compound	space group	method	remark	result	experiment
UHf2ZrN4	P-3m1	r²SCAN	-	formation energy -1.81 eV/atom	-
Ni5Be4B	C2/m	r²SCAN	-	density 6.67 g/cm³; energy above competing phases 36 meV/atom; cohesive energy 4.85 eV/atom; states at Fermi level 0.45 per eV per atom	-
Rb2MnCl4F2	I4/mmm	r²SCAN+rVV10	-	volume 23.6 Å³/atom	-
BaNi2P4	Cmce	r²SCAN	-	net magnetic moment 0.00 μB/atom	-
K2AgAuCl6	P2_1/c	r²SCAN+rVV10	-	formation energy -1.29 eV/atom	-
MnPoF6	Fm-3m	PBE+U	-	calculated band gap 3.79 eV	-
Rb2Hg(TeO3)2	R-3m	r²SCAN+rVV10	-	density 5.80 g/cm³; cohesive energy 3.52 eV/atom	-
LiOsO3	R32	r²SCAN	-	density 7.69 g/cm³; energy above competing phases 46 meV/atom; cohesive energy 5.12 eV/atom	-
LaPtBH	P4/nmm	r²SCAN	-	net magnetic moment 0.00 μB/atom	-
CoCl2	Imma	r²SCAN+rVV10	-	net magnetic moment 1.00 μB/atom	-
Li5N2	I4_1/amd	r²SCAN	-	net magnetic moment 0.14 μB/atom	-
RbKFe4O7	P6_3mc	r²SCAN	-	density 3.88 g/cm³; energy above competing phases 52 meV/atom; cohesive energy 4.79 eV/atom	-
Na4LiF5	Immm	r²SCAN	-	density 2.84 g/cm³; energy above competing phases 31 meV/atom; cohesive energy 3.99 eV/atom	-
Na3CoF6	P2_1/c	r²SCAN	-	calculated band gap 2.64 eV	-
SrNb2O6	P63/m	r²SCAN	-	density 4.69 g/cm³; energy above competing phases 32 meV/atom; cohesive energy 6.62 eV/atom	SrNb2O6 (monoclinic, P21/c): density = 5.11 g/cm³ (298 K)
Al2VO3(OH)3	Pnma	r²SCAN+U+rVV10	the magnetic order is undecided	largest atomic moment 1.51 μB; magnetisation 0.00 T; lead of parallel spins over the best other order -1 meV per magnetic atom	-
MnSiN2	P-4m2	r²SCAN+rVV10	-	calculated band gap 1.94 eV	MnSiN2 (Pna21): band gap = 3.5 eV (powder, diffuse reflectance)
NiVF7	P-1	r²SCAN+U	-	calculated least direct gap 0.57 eV	-
CuAl4As3S2	I-4m2	HSE06	-	calculated band gap 2.10 eV	-
filled skutterudite LaFe4P12	-	r²SCAN	-	formation energy -0.56 eV/atom	-
LiFeAs2O7	C2	r²SCAN+U	-	density 4.19 g/cm³; energy above competing phases -16 meV/atom	-
PaPtSi	I41md	r²SCAN	the magnetic order is undecided	largest atomic moment 0.24 μB; magnetisation 0.07 T; size of the spin polarisation at Fermi level 21 %; lead of parallel spins over the best other order 2 meV per magnetic atom	-
Mg2CdP2	P3m1	PBE	-	formation energy -0.45 eV/atom	-
NiRe2O6	P2_1/c	r²SCAN	-	largest atomic moment 1.61 μB; magnetisation 0.00 T; size of the spin polarisation at Fermi level 0.0 %; lead of parallel spins over the best other order -19 meV per magnetic atom	-